M'-type yttrium tantalate | HSE06@PBE | computed VBM–CBM gap: 5.93 eV; vs observed: optical gap = 5.1 eV (at an unstated temperature, from absorption and luminescence, on a powder)
Ge₆SiC₅ (Cm), at 8 GPa | r²SCAN | N(E) within ~0.4 eV of E_F: 0.167 states/eV per atom
YYbAl₂O₆ (P-3m1) | GGA-PBEsol | second-order elastic constant C13: 153.5 GPa | second-order elastic constant C33: 289.5 GPa | second-order elastic constant C44: 134.5 GPa | Poisson's ratio from the Hill-averaged bulk and shear moduli: 0.293 | polycrystalline longitudinal elastic wave velocity v_l: 7.229 km/s | S-wave velocity of the polycrystalline material: 3.913 km/s
YAl₃O₆ (R3) | GGA-PBEsol | computed minimum direct energy gap: 4.994 eV